DFT results

monoclinic ordered Sn0.75Ge0.25Se2 (space group P2/m)
functional: revPBE+D3(BJ)
remark: doubtful
electron effective mass: 0.36 m_0

delta′-NbN (space group P63/mmc)
functional: PBE
theoretical band gap: 0.00 eV
observed: NbN (Fm-3m): band gap = 0 eV (a metal, no gap)